Calculated properties

DFT-PBEsol predicts that ErOs$_2$ [Fd$\bar{3}$m, #227] has an average volume per atom of 17.3 Å³/atom. DFT-r2SCAN predicts that NaAuCl$_4$ [C2/c, #15] has an average volume per atom of 26.1 Å³/atom. As measured, NaAuCl4 (P21/c) has a volume of 26.29 Å³/atom (diffraction). PET-OMat-S (machine-learned potential) predicts that ZnIn4P4Se [R3m] (+2.4% biaxial strain in the (0001) plane) has an average volume per atom of 26.9 Å³/atom. AM05 predicts that strontium dibromide (SrBr$_2$) [P6$_3$/mmc, #194] has an average volume per atom of 28.7 Å³/atom. In the lab, SrBr2 (P4/n) shows a volume of 32.08 Å³/atom (diffraction). MACE-MPA-0 (machine-learned potential) gives Mg$_2$AgAuSe$_4$ [Cmmm, #65] an average volume per atom of 24.3 Å³/atom. PET-MAD-S 1.6+D3(BJ) (machine-learned potential) predicts that C$_8$H$_{18}$As$_2$O$_4$ [C2/m, #12] (at 4 GPa) has an average volume per atom of 8.5 Å³/atom. MACE-MPA-0 (machine-learned potential) predicts that Bi2SbS2 [C2/m] has an average volume per atom of 29.2 Å³/atom. GFN1-xTB (tight binding) gives Ti$_4$CN$_3$ [Cmmm, #65] (under uniaxial strain of +0.8% in the [010] direction) an average volume per atom of 9.4 Å³/atom. PET-MAD-S 1.6 (machine-learned potential) predicts that TaW$_4$MoN$_6$ [P$\bar{6}$m2, #187] has an average volume per atom of 10.2 Å³/atom. DFT-PBEsol predicts that BaAg$_2$ZrTeS$_2$Se [P1, #1] has an average volume per atom of 26.6 Å³/atom. DFT-PBEsol gives Fe$_6$Si$_3$N$_2$ [R$\bar{3}$m, #166] (at 6 GPa) an average volume per atom of 11.1 Å³/atom. EAM (force field) predicts that Ag$_5$Al$_4$ [P$\bar{1}$, #2] (under uniaxial strain of +1.5% in the [001] direction) has an average volume per atom of 17.0 Å³/atom. PET-MAD-S 1.6 (machine-learned potential) predicts that ScHf$_3$C$_2$Te$_2$ [P3m1, #156] has an average volume per atom of 17.6 Å³/atom. MACE-MPA-0 (machine-learned potential) gives AgCu$_2$MnSe$_4$ [P1, #1] an average volume per atom of 23.1 Å³/atom. rVV10 gives BSeS [P$\bar{1}$, #2] an average volume per atom of 22.6 Å³/atom. rSCAN gives Ga$_2$B$_2$As$_3$Sb [P3m1, #156] an average volume per atom of 19.4 Å³/atom.